LDA gives cubic ZrMnCoGe [F-43m] (remark: doubtful: the gap is so narrow that the bands may be crossed or inverted) a calculated bandgap energy of 0.04 eV.
vdW-DF-cx gives tetragonal Hf2TiC3 [I4/mmm] (in the Hf2ZrC3 lattice) a calculated bandgap energy of 0.00 eV.
vdW-DF3-opt2 predicts that hexagonal NbAl3 [P6_3/mmc] has a calculated bandgap energy of 0.00 eV. Experiment gives NbAl3 (tI8 (Al3Ti type), I4/mmm) a band gap of 0 eV (a metal, no gap).
HSE06 gives BeMg3S4 [I-42m] a calculated bandgap energy of 4.51 eV.
rVV10 predicts that 1T-CrSe2 has a calculated bandgap energy of 0.00 eV. Experimentally, CrSe2 (1H (trigonal prismatic) monolayer, P63/mmc) has a band gap of 0.75 eV (monolayer, film, nanostructure, scanning tunneling spectroscopy).
HSE06 gives monoclinic Cu4ZnAl [C2/m] a calculated bandgap energy of 0.00 eV.
sX-LDA gives trigonal RbGeAs [P3m1] (in the KGeAs lattice) a calculated bandgap energy of 0.38 eV.
r2SCAN+rVV10 predicts that TaTiCrRu [P4mm] has a calculated bandgap energy of 0.00 eV.
rSCAN gives monoclinic Tl2In3P3S3 [Pm] a calculated bandgap energy of 0.60 eV.
rSCAN gives rhombohedral B4PAsSb2 [R3m] a calculated bandgap energy of 0.67 eV.
optB88-vdW predicts that tetragonal ordered AgZn0.5Cd0.5 [I-4m2] (in the Ag2ZnIn lattice) has a calculated bandgap energy of 0.00 eV.
HSE06 gives tetragonal Pd2Au2Sn [I4/mmm] (in the Pd2Au2Al lattice) a calculated bandgap energy of 0.00 eV.
revTPSS gives HfPbO4 [I-4m2] (on the lattice of HfSnO4) a calculated bandgap energy of 1.93 eV.
HSE06 gives orthorhombic BaSnO3 [Pnma] (remark: doubtful: it relaxed to a cell whose proportions differ from the given one's by over 8%) a calculated bandgap energy of 3.97 eV. As measured, BaSnO3 (perovskite, Pm-3m) has a band gap of 3.1 eV.
HSE06 gives Cd3In2GaSb3S3 [Cm] a calculated bandgap energy of 0.45 eV.
r2SCAN gives tetragonal SrMgPdGe2 [I-4m2] (shear strain of +1.5% between the [100] and [001] directions) a calculated bandgap energy of 0.00 eV.
HSE06 predicts that tetragonal YPt2Zn [P4/mmm] has a calculated bandgap energy of 0.00 eV.
LDA gives rhombohedral ZnIn2S4 [R3m] a calculated bandgap energy of 0.20 eV. As measured, it has a band gap of 2.86 eV (single crystal, optical absorption at room temperature).
HSE06 predicts that AgInTe2 [I-42m] (+0.5% biaxial strain in the (110) plane) has a calculated bandgap energy of 1.70 eV. In the lab, unstrained AgInTe2 (I-42d) shows a band gap of 1.0 eV.
HISS gives ramsdellite TiO2 [Pnma] (10 GPa) a calculated bandgap energy of 5.07 eV. When TiO2 (anatase, I41/amd) at ambient pressure is measured, the band gap is 3.2 eV (bulk).
mTASK predicts that In4S4TeSe [Imm2] has a calculated bandgap energy of 3.11 eV.
HSE06 gives hexagonal Ti3Si5 [P-62m] a calculated bandgap energy of 0.00 eV.
r2SCAN gives tetragonal RuRhPt2Al4 [P4mm] a calculated bandgap energy of 0.00 eV.
LDA (VWN) gives hexagonal ScTiB4 [P6/mmm] a calculated bandgap energy of 0.00 eV.
LDA gives cubic LaYGaAl [F-43m] a calculated bandgap energy of 0.00 eV.
r2SCAN predicts that HfZrSi2As2 [P4mm] has a calculated bandgap energy of 0.00 eV.
HSE06+D3(BJ) predicts that rhombohedral Sc2Te2S [R-3m] (remark: doubtful: the gap is so narrow that the bands may be crossed or inverted) has a calculated bandgap energy of 0.10 eV.
MS2 gives hexagonal Y3RhAl3Sn2 [P-62m] a calculated bandgap energy of 0.00 eV.
PBEsol gives orthorhombic K2NaLiSSe [Pmm2] a calculated bandgap energy of 2.47 eV.
HSE06+D3(BJ) predicts that trigonal SnPtS2Te2 [P3m1] (ε_biax = -1% in the (0001) plane) has a calculated bandgap energy of 0.00 eV.
LDA gives monoclinic ordered Ga0.4Al0.6As [Cm] (4 GPa) a calculated bandgap energy of 1.37 eV.
evGW0@r2SCAN gives rhombohedral Ca2In4SO7 [R3m] a calculated bandgap energy of 3.20 eV.